{"compound": "cesium magnesium lead telluride (Cs2MgPbTe4)", "space_group": "I-42m", "method": "DFT-PBEsol", "computed band gap [eV]": 0.25}
{"compound": "copper cobalt bromide (Cu2CoBr4)", "space_group": "I-42m", "method": "DFT-r2SCAN", "computed band gap [eV]": 1.00}
{"compound": "A15 Mo3Al", "space_group": "Pm-3n", "experiment": "band gap 0 eV (a metal, no gap)", "method": "LDA+SOC", "computed band gap [eV]": 0.00}
{"compound": "tin selenide (SnSe2)", "space_group": "I-42d", "system": "-4.5% [110] uniaxial strain, lateral dimensions fixed", "experiment": "unstrained SnSe2 (P-3m1): band gap 1.0 eV", "method": "DD-RSH-CAM", "computed band gap [eV]": 2.61}